Simulation summary

Task: estimate the r²SCAN result for spinel CuCr2Se4.
Answer: net spin moment 0.75 μ_B/atom
Experimentally, it has a saturation moment per atom of 0.68 μB (5 K, magnetometry).

Task: estimate the HSE result for Mg2WO5 (Cmcm).
Answer: net spin moment 0.00 μ_B/atom

Task: estimate the r²SCAN result for Sr3AsP (P21/c).
Answer: net spin moment 0.00 μ_B/atom

Q: What does r²SCAN give for TaSBr (F-43m) (remark: the magnetic order is undecided)?
A: The net spin moment is 0.17 μ_B/atom.

Q: What does r²SCAN+U give for Mg30ZnMnO32 (P4/mmm) (remark: the magnetic order is undecided)?
A: The net spin moment is 0.08 μ_B/atom.

Q: What does r²SCAN give for Mn2Fe3Al3 (Immm)?
A: The net spin moment is 1.72 μ_B/atom.

Task: estimate the r²SCAN result for Co20Al3B6 (Fm-3m).
Answer: net spin moment 0.80 μ_B/atom
When Co20Al3B6 (Fm-3m) is measured, the saturation moment per atom is 0.462 μB (tau (Cr23C6 type), per Co atom, extrapolated to 0 K and infinite field).

Task: estimate the r²SCAN+rVV10 result for TlCuHfS3 (Cmcm).
Answer: net spin moment 0.00 μ_B/atom

Q: What does r²SCAN+rVV10 give for MnFeGa2 (P4/mmm)?
A: The net spin moment is 0.00 μ_B/atom.

Q: What does r²SCAN give for Heusler Ni2ZrAl?
A: The net spin moment is 0.00 μ_B/atom.

Task: estimate the r²SCAN result for Mg2Ni3Zn (P6_3/mmc).
Answer: net spin moment 0.00 μ_B/atom

Task: estimate the r²SCAN result for PtAlGe (F-43m).
Answer: net spin moment 0.00 μ_B/atom

Task: estimate the r²SCAN+D4 result for TiSe5 (Cmcm).
Answer: net spin moment 0.00 μ_B/atom

Q: What does r²SCAN give for melilite-type Na2LiBe2F7?
A: The net spin moment is 0.00 μ_B/atom.

Task: estimate the r²SCAN+rVV10 result for Tl2Cu2ZrS4 (C2/m).
Answer: net spin moment 0.00 μ_B/atom

Q: What does r²SCAN+rVV10 give for LiCaNi2P2 (P-3m1)?
A: The net spin moment is 0.00 μ_B/atom.

Q: What does r²SCAN+rVV10 give for CaY2Se2S2 (P2/m)?
A: The net spin moment is 0.00 μ_B/atom.

Q: What does HSE give for SrLa2O4 (Cmce)?
A: The net spin moment is 0.00 μ_B/atom.

Task: estimate the r²SCAN result for NaCuHfSe3 (Pnma).
Answer: net spin moment 0.00 μ_B/atom

Task: estimate the r²SCAN+rVV10 result for Hg2Cd2TeSe3 (C2).
Answer: net spin moment 0.00 μ_B/atom

Q: What does r²SCAN+rVV10 give for ordered CdTe0.8Se0.2 (R3m)?
A: The net spin moment is 0.00 μ_B/atom.

Q: What does r²SCAN give for Ti3Zn3O (Fd-3m)?
A: The net spin moment is 0.00 μ_B/atom.

Q: What does r²SCAN+rVV10 give for BiIrS (P2_13)?
A: The net spin moment is 0.00 μ_B/atom.

Task: estimate the GGA-PBEsol result for Rh2As (Fm-3m).
Answer: net spin moment 0.00 μ_B/atom

Task: estimate the r²SCAN result for RhB (P-6m2).
Answer: net spin moment 0.00 μ_B/atom

Task: estimate the r²SCAN+rVV10 result for AcSeBr (P2_1/c).
Answer: net spin moment 0.00 μ_B/atom

Task: estimate the r²SCAN result for La4GeSe3 (I4/mmm).
Answer: net spin moment 0.00 μ_B/atom

Task: estimate the r²SCAN+rVV10 result for Sr4GaSn3 (Pmm2).
Answer: net spin moment 0.00 μ_B/atom

Task: estimate the r²SCAN result for PbZrO3 (Amm2).
Answer: net spin moment 0.00 μ_B/atom

Task: estimate the r²SCAN result for Ba8Ca3Nb5O24 (I4/mmm).
Answer: net spin moment 0.03 μ_B/atom

Task: estimate the r²SCAN+U result for LiFeCr4O8 (F-43m) (remark: the magnetic order is undecided).
Answer: net spin moment 0.07 μ_B/atom
As measured, Li0.5Fe0.5Cr2O4 (alloy, spinel, F-43m) has a saturation moment per atom of 0.0143 μB.

Task: estimate the r²SCAN+U result for Cu6CrO8Cl (Fm-3m) (remark: the magnetic order is undecided).
Answer: net spin moment 0.19 μ_B/atom